Computed values

According to DFT (PBE), tetragonal chromium iron ruthenium nitride Cr$_2$FeRuN (space group P4/mmm, No. 123) (4.5 GPa) has a V/N of 10.7 A^3/atom. At the DFT (PBEsol) level, rhombohedral bismuth antimonide Bi$_3$Sb (space group R3m, No. 160) ((0001) in-plane biaxial strain of +0.5%) shows a V/N of 33.5 A^3/atom. At the GFN1-xTB (tight binding) level, CoNiSi4 (space group P4/mmm) (+1% biaxial strain in the (001) plane) shows a V/N of 14.2 A^3/atom. According to DFT-LDA, monoclinic Tl$_2$Cu$_2$SSe$_3$ (space group C2, No. 5) has a V/N of 23.5 A^3/atom. According to PBE+rVV10L, Mo has a V/N of 15.7 A^3/atom. When it is measured, the volume is 15.59 Å³/atom (diffraction). According to DFT (PBEsol), orthorhombic calcium germanide CaGe$_2$ (space group Cmmm, No. 65) has a V/N of 22.6 A^3/atom. At the rev-vdW-DF2 level, MgSnO2 (space group P4/nmm) shows a V/N of 17.4 A^3/atom. According to DFT (PBE), monoclinic ordered Ta$_{0.5}$Nb$_{0.5}$N (space group Pm, No. 6) ((001) in-plane biaxial strain of -1%) has a V/N of 10.8 A^3/atom. According to DFT (PBE), tetragonal barium titanium tin oxide Ba$_2$TiSnO$_6$ (space group P4/mmm, No. 123) ((001) in-plane biaxial strain of -2%) has a V/N of 13.5 A^3/atom. According to PET-OMat-S (machine-learned potential), GeSi7 (space group P-4m2) has a V/N of 20.8 A^3/atom. At the r2SCAN+D3(BJ) level, monoclinic In$_6$Te$_2$Se$_3$S (space group Cm, No. 8) shows a V/N of 31.6 A^3/atom. At the DFT (PBEsol) level, W shows a V/N of 15.7 A^3/atom. Experimentally, W (Im-3m) has a volume of 15.85 Å³/atom (diffraction). According to DFT-LDA, rhombohedral ordered Ge$_{0.5}$Sn$_{0.5}$As (space group R3m, No. 160) has a V/N of 28.0 A^3/atom. According to DFT (PBE), PtIrSi2 (space group Pmn21) (+1% biaxial strain in the (001) plane) has a V/N of 15.1 A^3/atom. At the DFT (PBE) level, orthorhombic magnesium tin cadmium sulfide MgSn$_2$CdS$_4$ (space group Cmmm, No. 65) (4 GPa) shows a V/N of 21.0 A^3/atom. At the DFT-LDA level, SnMoO5 (space group Amm2) (at 5 GPa) shows a V/N of 13.2 A^3/atom. According to GFN1-xTB (tight binding), hexagonal MoSSe (space group P$\bar{6}$m2, No. 187) (+1% uniaxial strain parallel to [0001]) (remark: doubtful: it relaxed to a cell whose proportions differ from the given one's by over 8%) has a V/N of 19.2 A^3/atom. According to DFT (PBE), tetragonal ZrO$_2$ has a V/N of 11.6 A^3/atom. In experiments on it, the volume is 11.13 Å³/atom (diffraction). According to r2SCAN meta-GGA, cubic lead niobium oxide PbNbO$_3$ (space group Pm$\bar{3}$m, No. 221) has a V/N of 13.4 A^3/atom. At the PBE+U level, triclinic strontium iron vanadium oxide Sr$_3$Fe$_2$VO$_8$ (space group P1, No. 1) shows a V/N of 13.3 A^3/atom. According to DFT (PBEsol), tetragonal copper oxide CuO (space group P4$_2$/mmc, No. 131) has a V/N of 10.7 A^3/atom. As measured, CuO (C2/c) has a volume of 10.11 Å³/atom (diffraction). According to SevenNet-l3i5 (machine-learned potential), hexagonal manganese selenide MnSe (space group P6$_3$/mmc, No. 194) (remark: not the ground state) has a V/N of 19.2 A^3/atom. When MnSe (P63mc) is measured, the volume is 24.70 Å³/atom (diffraction). According to WC, rhombohedral ordered Mg$_{0.5}$Zn$_{0.5}$O (space group R3m, No. 160) has a V/N of 11.8 A^3/atom. According to SCAN, rhombohedral vanadium ruthenium nickel silicide V$_2$RuNiSi$_2$ (space group R3m, No. 160) has a V/N of 14.2 A^3/atom.